Calculated properties

[GGA-PBE] SnNaP (Cmc21), at a (10-10) biaxial strain of +1%, indices referred to the ordered structure's axes: calculated widest gap near the Fermi level = 0.546 eV, calculated gap between filled and empty levels = 0.546 eV; vs measured: unstrained SnNaP (P63mc): optical gap = 0.95 eV (from a Tauc plot for an indirect gap, at an unstated temperature, by diffuse reflectance)
[PET-OMat-S (machine-learned potential)] chalcopyrite CuInSe2 (I-42d), (110) surface, 6.1 Å film: surface energy = 0.31 J/m2
[HSE06@PBE] β-GaAlO3 (C2/m), (100) surface, 6.0 Å film: ionization energy = 8.56 eV
[GGA-PBE] AlWAs (I4mm): density of states within about 0.2 eV of the Fermi level = 0.160 states/eV per atom, mean Fermi velocity = 4.179 10⁵ m/s
[GGA-PBE] Al2Ga2AsP3 (Fmm2): bulk modulus = 76 GPa
[LAK] Zr4Y3LaO14 (R-3m) (remark: doubtful): hole mass (harmonic mean over directions) = 0.940 m_e
[PET-MAD-S 1.6 (machine-learned potential)] Pd2GeSi(100) slab (P21), 14.8 Å thick: surface energy = 0.73 J/m2
[PET-OMat-S (machine-learned potential)] Ga3AsPSb (P1): energy of mixing from Ga3As2Sb and Ga3P2Sb in the Imm2 structure = 1.803 meV/atom
[r²SCAN] Hf3ZrN4 (Pm-3m), neutral N vacancy (next to 6 Hf), 32-atom cell, from the pure elements: formation energy = 3.55 eV
[r²SCAN] wurtzite SiC(10-10) slab, 13.4 Å slab, dangling bonds saturated with H: electron affinity = 2.11 eV
[GGA-PBEsol] GeWO5 (Pmma) (remark: doubtful: the gap is so narrow that the bands may be inverted): mean electron effective mass = 0.24 m_e
[HSE06@PBE] B1 ZnO(001) slab, 10.8 Å thick: calculated band gap = 2.33 eV; vs measured: ZnO (phase not stated): band gap = 3.4 eV (intrinsic, undoped)
[LDA] WHfN (P31m), P at the N position (site 2 of 2), 1 out of 9: lattice constant a = 5.406 Å, lattice constant c = 4.801 Å, mean distance from the doped site to its 6 nearest neighbours = 2.529 Å, change in volume per atom = 3.651 %
[rev-vdW-DF2] δ-GaSe (P63mc), sheet, layer count 3: ionization energy = 5.50 eV; vs measured: GaSe (phase not stated): ionisation energy = 5.4 eV
[GGA-PBEsol] Au, (311) film, about 9 Å thick, with Ag for the outermost Au: work function = 4.51 eV
[SCAN] V2CdO6(010) slab (C2/m), 5.4 Å thick: ionization energy = 7.90 eV